{"compound": "orthorhombic Ga3PSb2", "space_group": "Imm2", "system": "-1.2% isotropic strain within the (010) plane", "method": "r²SCAN", "remark": "without LO-TO splitting", "highest-frequency Γ mode without LO–TO splitting [cm-1]": 354}
{"compound": "trigonal ordered AlP0.5As0.5", "space_group": "P3m1", "system": "+2% isotropic strain within the (0001) plane", "method": "PBE", "remark": "without LO-TO splitting", "highest-frequency Γ mode without LO–TO splitting [cm-1]": 397}
{"compound": "trigonal Mg2ZnO3", "space_group": "P-3m1", "system": "ε_biax = -2.4% in the (0001) plane, all other strains zero", "method": "PBEsol", "remark": "without LO-TO splitting", "highest-frequency Γ mode without LO–TO splitting [cm-1]": 651}
{"compound": "M-yttrium niobate", "experiment": "highest zone-centre phonon 815 cm⁻¹ (M fergusonite (monoclinic), powder, Raman-active modes only, Raman spectroscopy)", "method": "PBEsol", "remark": "without LO-TO splitting", "highest-frequency Γ mode without LO–TO splitting [cm-1]": 799}
{"compound": "SnPtS3Se", "space_group": "P3m1", "system": "-2.4% biaxial strain in the (0001) plane", "method": "vdW-DF-C09", "remark": "without LO-TO splitting", "highest-frequency Γ mode without LO–TO splitting [cm-1]": 347}
{"compound": "orthorhombic germanium dioxide (GeO2)", "space_group": "C222_1", "experiment": "GeO2 (rutile-type, P42/mnm): highest zone-centre phonon 873 cm⁻¹ (300 K, micro-Raman spectroscopy)", "method": "PBEsol", "remark": "without LO-TO splitting", "highest-frequency Γ mode without LO–TO splitting [cm-1]": 1030}
{"compound": "tetragonal ScHf2TaO8", "space_group": "I-4", "system": "ε_biax = +3% in the (001) plane, all other strains zero", "method": "PBEsol", "remark": "without LO-TO splitting", "highest-frequency Γ mode without LO–TO splitting [cm-1]": 769}
{"compound": "rhombohedral SrHgF3", "space_group": "R3c", "method": "PET-MAD-S 1.6 (machine-learned potential)", "remark": "without LO-TO splitting", "highest-frequency Γ mode without LO–TO splitting [cm-1]": 373}
{"compound": "monoclinic ordered Hf0.25Zr0.25Ti0.5O2", "space_group": "Cm", "system": "uniaxially strained by -3% along [010]", "method": "PBEsol", "remark": "without LO-TO splitting", "highest-frequency Γ mode without LO–TO splitting [cm-1]": 853}
{"compound": "Y2Pt2PSb", "space_group": "R3m", "method": "PBE", "remark": "without LO-TO splitting", "highest-frequency Γ mode without LO–TO splitting [cm-1]": 211}
{"compound": "tetragonal KAg2BN2", "space_group": "I4/mmm", "method": "LDA", "remark": "without LO-TO splitting", "highest-frequency Γ mode without LO–TO splitting [cm-1]": 1687}
{"compound": "cubic NbZn3", "space_group": "Pm-3m", "system": "keeping the MnZn3 lattice", "method": "PBEsol", "remark": "without LO-TO splitting", "highest-frequency Γ mode without LO–TO splitting [cm-1]": 308}
{"compound": "Al3Ti2", "space_group": "R-3m", "method": "EAM (force field)", "remark": "without LO-TO splitting", "highest-frequency Γ mode without LO–TO splitting [cm-1]": 273}
{"compound": "orthorhombic ordered Hf0.5Ti0.5NCl", "space_group": "Pmm2", "method": "PBE+D3(BJ)", "remark": "without LO-TO splitting", "highest-frequency Γ mode without LO–TO splitting [cm-1]": 702}
{"compound": "marcasite-type ruthenium ditelluride", "space_group": "Pnnm", "experiment": "RuTe2 (Pa-3): highest zone-centre phonon 247 cm⁻¹ (single crystal, 80 K, far-infrared reflectance peak)", "method": "PBEsol", "remark": "without LO-TO splitting", "highest-frequency Γ mode without LO–TO splitting [cm-1]": 243}
{"compound": "SnSi5Ge6", "space_group": "C2", "method": "PET-MAD-S 1.6 (machine-learned potential)", "remark": "without LO-TO splitting", "highest-frequency Γ mode without LO–TO splitting [cm-1]": 401}
{"compound": "B2 MgAg", "space_group": "Pm-3m", "method": "SevenNet-l3i5 (machine-learned potential)", "remark": "without LO-TO splitting", "highest-frequency Γ mode without LO–TO splitting [cm-1]": 181}
{"compound": "trigonal ordered CdS0.75Te0.25", "space_group": "P3m1", "system": "-2.4% isotropic strain within the (0001) plane", "method": "PBEsol", "remark": "without LO-TO splitting", "highest-frequency Γ mode without LO–TO splitting [cm-1]": 300}
{"compound": "molybdenum disulfide (MoS2)", "system": "nanosheet, biaxial strain ε∥ = +3.6%", "method": "PBE", "remark": "without LO-TO splitting", "highest-frequency Γ mode without LO–TO splitting [cm-1]": 440}
{"compound": "CaH2O2", "system": "nanosheet", "method": "PBE", "remark": "without LO-TO splitting", "highest-frequency Γ mode without LO–TO splitting [cm-1]": 3796}
{"compound": "tetragonal NbTeF2", "space_group": "P4/mmm", "system": "+1.2% isotropic strain within the (001) plane", "method": "PBEsol", "remark": "without LO-TO splitting", "highest-frequency Γ mode without LO–TO splitting [cm-1]": 483}
{"compound": "MgZnO2", "space_group": "P3m1", "method": "PET-OMat-S (machine-learned potential)", "remark": "without LO-TO splitting", "highest-frequency Γ mode without LO–TO splitting [cm-1]": 516}
{"compound": "Ge9Si", "space_group": "I-4m2", "method": "GFN1-xTB (tight binding)", "remark": "without LO-TO splitting", "highest-frequency Γ mode without LO–TO splitting [cm-1]": 309}
{"compound": "trigonal ordered MgS0.5Se0.25Te0.25", "space_group": "P3m1", "method": "PET-OMat-S (machine-learned potential)", "remark": "without LO-TO splitting", "highest-frequency Γ mode without LO–TO splitting [cm-1]": 350}
{"compound": "cubic Li2PdGa", "space_group": "F-43m", "method": "PBEsol", "remark": "without LO-TO splitting", "highest-frequency Γ mode without LO–TO splitting [cm-1]": 426}
{"compound": "rhombohedral ordered MgSn0.5Ge0.5O3", "space_group": "R3", "method": "MACE-MPA-0 (machine-learned potential)", "remark": "without LO-TO splitting", "highest-frequency Γ mode without LO–TO splitting [cm-1]": 677}
{"compound": "anatase-type tin dioxide", "space_group": "I4_1/amd", "system": "-1.2% isotropic strain within the (001) plane", "experiment": "unstrained SnO2 (rutile, P42/mnm): highest zone-centre phonon 782 cm⁻¹ (single crystal, B2g)", "method": "PBEsol", "remark": "without LO-TO splitting", "highest-frequency Γ mode without LO–TO splitting [cm-1]": 752}
{"compound": "HfZrO4", "space_group": "P-4m2", "system": "+0.5% biaxial strain in the (001) plane", "method": "PBEsol", "remark": "without LO-TO splitting", "highest-frequency Γ mode without LO–TO splitting [cm-1]": 649}
{"compound": "monoclinic CuBiCl4", "space_group": "C2/m", "method": "LDA", "remark": "doubtful: it relaxed to a cell whose proportions differ from the given one's by over 8%; without LO-TO splitting", "highest-frequency Γ mode without LO–TO splitting [cm-1]": 251}
{"compound": "ZrPtSe4", "space_group": "P2/c", "system": "+1% biaxial strain in the (100) plane, other dimensions held", "method": "PET-MAD-S 1.6+D3(BJ) (machine-learned potential)", "remark": "without LO-TO splitting", "highest-frequency Γ mode without LO–TO splitting [cm-1]": 241}
{"compound": "cubic calcium selenide (CaSe)", "space_group": "Fm-3m", "system": "keeping the PbSe lattice", "experiment": "unstrained CaSe (Fm-3m): highest zone-centre phonon 168 cm⁻¹ (single crystal, infrared reflection)", "method": "LDA", "remark": "without LO-TO splitting", "highest-frequency Γ mode without LO–TO splitting [cm-1]": 145}
{"compound": "tetragonal ordered AlP0.6As0.4", "space_group": "I-4m2", "method": "PBE", "remark": "without LO-TO splitting", "highest-frequency Γ mode without LO–TO splitting [cm-1]": 451}